Computed values

Formula; Space group; Case; Method; Remark; Result; observed
RuCuAl6; P2/m; neutral Cu-site vacancy, 32-atom cell, from the pure elements; N12; -; formation energy 0.82 eV; -
Nb8Pd; -; (001) slab, about 14 Å thick ({110} on the underlying cubic axes), with Ta for the outermost Nb; DFT-r2SCAN; -; electronic density of states near the Fermi level (within about 0.2 eV) 1.009 states/eV per atom; -
Ga3Al2N2P3; Cm; neutral Ga-site vacancy (site 1 of 3), 30-atom cell, from the pure elements; DFT-PBEsol; -; formation energy 3.44 eV; -
TaIrCo4; F-43m; neutral Ta-site vacancy, 24-atom cell, from the pure elements; DFT-PBEsol; -; formation energy 4.77 eV; -
Sr2WAgO6; C2/m; neutral Sr-site vacancy, 30-atom cell, from the pure elements; DFT-HSE06; doubtful: it includes the strain energy of another functional's geometry; formation energy 7.58 eV; -
GaAl2N2P; P1; neutral Al-site vacancy (site 2 of 4), 24-atom cell; DFT-PBEsol; doubtful; "net magnetic moment of the simulation cell (spin only) 0.500 μB; highest spin magnetic moment among all atomic sites 0.214 μB"; -
Ni2CuIn2; P3m1; (11-20) facet, 8.4 Å film; DFT-HSE06; doubtful: it includes the strain energy of another functional's geometry; surface energy per unit area 1.09 J/m²; -
VW3; Fm-3m; neutral W-site vacancy (next to 8 W), 32-atom cell; DFT-r2SCAN; -; "average displacement of first-nearest-neighbor atoms away from the defect site -0.063 Å; displacement d_max of the most displaced host atom 0.063 Å"; -
BaMnRhP2; I-4m2; (100) surface, 5.9 Å film; DFT-HSE06; -; "electronic density of states near the Fermi level (within about 0.2 eV) 0.174 states/eV per atom; near-EF spin polarization -8.10 %; highest spin magnetic moment among all atomic sites 3.643 μB"; -
MgNbCo2; Fm-3m; -; DFT-r2SCAN; -; total magnetic moment per atom 0.26 μB per atom; -
KUF6; R-3; (11-20) facet, 11.5 Å film; HISS; -; total magnetic moment per atom 0.12 μB per atom; -
GaBAs2; P3m1; neutral antisite B on the As sublattice (site 2 of 6), 48-atom cell, from the pure elements; DFT-PBEsol; -; formation energy 2.33 eV; -
NiSi2; Fm-3m; Hf substituting for Ni, 1 in 8; r2SCAN+rVV10; -; ΔE_sub 3.03 eV; -
TiNb2; I4/mmm; -; r2SCAN+SOC; -; electronic density of states near the Fermi level (within about 0.4 eV) 1.527 states/eV per atom; -
ScNbO4; C2/c; (010) surface, 15.7 Å film; DFT-PBEsol; doubtful: the cells may differ in a second way, such as a distortion that only some of them made, so their differences needn't come from the stated change; calculated energy band gap 3.28 eV; bulk ScNbO4 (monoclinic wolframite-type, P2/c): band gap = 4.8 eV (powder, UV-vis diffuse reflectance)
PdTa2Te6; C2/m; neutral Te-site vacancy (site 1 of 3), 27-atom cell, from the pure elements; rVV10; -; formation energy 2.34 eV; -